Computed values

PBEsol predicts that La3Pd20Ge6 (Fm-3m) has a net spin moment of 0.0 μ_B/atom.

r2SCANh predicts that LiBeAl3Si33C36 (Cm) has an atomic volume of 10 A^3/atom.

the study of adsorption in HSE06 (starting from r2SCAN+rVV10's structures) predicts that orthorhombic KLaCu<sub>2</sub>Sb<sub>2</sub>S<sub>6</sub> (110) (Pmn2<sub>1</sub>) (slab: large) has an E<sub>ads</sub> of H<sub>2</sub>O (HSE06) of -0.80 eV.

r²SCAN predicts that Ti3GaAlC2 (R3m) has a net spin moment of 0.0 μ_B/atom.

r²SCAN gives tetragonal TlLa<sub>2</sub>BiO<sub>7</sub> (P4<sub>1</sub>22) a net spin moment of 0.0 μ_B/atom.

r²SCAN gives MgTa5N6 (P63/mmc) a shear modulus of elasticity of 222 GPa and a Young's modulus of 539 GPa.

r²SCAN gives orthorhombic Co<sub>2</sub>Ni<sub>3</sub>Zn<sub>2</sub>Ga<sub>2</sub>Ge<sub>2</sub> (Immm) a mass per unit volume of 8.43 g/cm³, an E<sub>coh</sub> of 3.81 eV per atom and a D(E<sub>F</sub>) of 0.269 per eV per atom.

r²SCAN gives Cs2BaZn4Ga4Sb8O32 (P-4) an energy relative to the most stable decomposition products of 43 meV per atom.

r²SCAN gives monoclinic NaMgPd<sub>3</sub>Pt<sub>3</sub>AlSi<sub>3</sub> (Cm) an atomic volume of 17 A^3/atom.

HSE06 predicts that dolomite CaMg(CO<sub>3</sub>)<sub>2</sub> has a calculated bandgap of 7.2 eV.

r²SCAN predicts that rhombohedral Al<sub>2</sub>N (R3m) has a formation energy from the elements of -1.0 eV per atom.

Experiment gives ZrS2 (P-3m1) a density of 3.82 g/cm³ (pycnometry) and a cohesive energy of 5.98 eV per atom (heats of formation). r2SCAN+rVV10 predicts that monoclinic ZrS<sub>2</sub> (P2<sub>1</sub>/m) has a mass per unit volume of 4.36 g/cm³, an energy relative to the most stable decomposition products of 312 meV per atom, an E<sub>coh</sub> of 5.53 eV per atom and a D(E<sub>F</sub>) of 0.29 per eV per atom.

r2SCAN+U predicts that LuWO5 (C2/c) has a shear modulus of elasticity of 18 GPa and a Young's modulus of 43 GPa.

the RPA on formation and cohesion (on r2SCAN's orbitals) predicts that Ti3N2 (Immm) has a cohesive energy E<sub>coh</sub> from ACFDT-RPA of 6.18 eV per atom.

MS2 gives a H<sub>i</sub> center in cubic AuIn<sub>2</sub> (Fm-3m) a difference in total cell magnetic moment (with minus without one interstitial H atom) of 0.00 μ_B.

Experimentally, SnS (Pnma) has a formation enthalpy of -100 kJ/mol (298 K). r2SCAN+rVV10 gives β-SnS (Cmcm) a formation energy from the elements of -0.5 eV per atom.

HSE06 gives triclinic Li<sub>5</sub>Ga<sub>11</sub>Sb<sub>6</sub>SiSe<sub>9</sub>S<sub>3</sub> (P1) a calculated bandgap of 1.9 eV.

r2SCANh predicts that cubic RuSn (P2<sub>1</sub>3) has an atomic volume of 17 A^3/atom.

r²SCAN gives the (01-12) surface of NiPt3Al6 (P3m1) (no spin) a surface energy σ of 1.4 J/m^2.

r²SCAN predicts that hexagonal Hf<sub>7</sub>N (P6<sub>3</sub>/mmc) has a bulk modulus of 127 GPa.

r²SCAN gives Dy6Ni16Ge7 (Fm-3m) a shear modulus of elasticity of 64 GPa and a Young's modulus of 168 GPa.

When K2Sn2O3 (R-3m) is measured, the volume is 21.28 Å³/atom (diffraction). r²SCAN predicts that orthorhombic K<sub>2</sub>Sn<sub>2</sub>O<sub>3</sub> (Pnma) has an atomic volume of 24 A^3/atom.

an optimally tuned hybrid (PBE-based) predicts that orthorhombic Al<sub>5</sub>As<sub>3</sub>S<sub>3</sub> (Pna2<sub>1</sub>) has an optimally tuned α<sub>SR</sub> of 39.2 % and a spread of the Wannier function used for tuning of 1.99 Å².

HSE06 predicts that monoclinic K<sub>2</sub>CN<sub>2</sub> (C2/m) has a calculated bandgap of 4.7 eV.